Computed values

InO3Sb [No. 62], +2.4% shear strain between [010] and [001] | GGA-PBEsol | energy relative to the unstrained cell 1.792 meV/atom | shear stress 1.782 GPa
AsSeTa [No. 71], on the lattice of TaAsTe | vdW-DF3-opt1 | density of states within about 0.2 eV of the Fermi level 0.520 states/eV per atom
MgNi4Sn3Y2 [No. 115] | r²SCAN | density of states within about 0.2 eV of the Fermi level 0.636 states/eV per atom
Br2CuFeI2 [No. 1] | MACE-MPA-0 (machine-learned potential) | volume 37.1 Å³/atom
Li2BeSiTe4 [P1], +4.5% biaxial strain in the (001) plane, other dimensions held | HSE | theoretical smallest direct gap 1.434 eV
PdPt2Sb2 [No. 166], -2% uniaxial strain along [11-20] | SG4 | theoretical band gap 0.00 eV
ZrNbAg12Sb2 [I4/mmm], on the lattice of ZrNbPd12Sb2 | GGA-PBEsol | elastic constant C33 276.4 GPa | elastic constant C44 79.97 GPa | Poisson's ratio (Hill average) 0.415
Ba2Bi2O5 [No. 46], -4.5% biaxial strain in the (001) plane | r²SCAN | volume 18.7 Å³/atom
ClPrS [No. 129], +1.2% shear strain between [110] and [001] | PBEsol+SOC | largest spin moment on one atom 1.881 μB | largest orbital moment on one atom, in size 1.523 μB
Fe4MnPt [No. 65] | PET-OMat-S (machine-learned potential) (remark: without LO-TO splitting) | highest zone-center phonon frequency 280 cm-1
Te4V3 [No. 12] | GGA-PBEsol | volume 21.1 Å³/atom; vs measured: volume 22.29 Å³/atom (diffraction)
Cs2I6Mn [No. 225] | GGA-PBEsol (remark: without LO-TO splitting) | highest zone-center phonon frequency 207 cm-1